With r2SCAN+rVV10, we obtain for SnS<sub>2</sub> (I-42d) a calculated band gap of 2.14 eV. Experiment gives SnS2 (P-3m1) a band gap of 2.34 eV (indirect absorption edge at 5-300 K).
Calculations on wurtzite-stannite Cu2ZnGeS4 (Pmn21) with DD-r2SCANH with spin-orbit coupling yield a calculated band gap of 1.80 eV. Experimentally, it has a band gap of 2.25 eV (wurtz-stannite, direct).
Calculations on BaSr<sub>4</sub>Zn<sub>2</sub>HfN<sub>6</sub> (P4/nmm) with GGA-PBEsol yield a formation energy of -0.85 eV/atom.
With r²SCAN, we obtain for Ta<sub>36</sub>Si<sub>17</sub>C<sub>18</sub>Sb (P-6m2) a net magnetic moment of 0.00 μB/atom.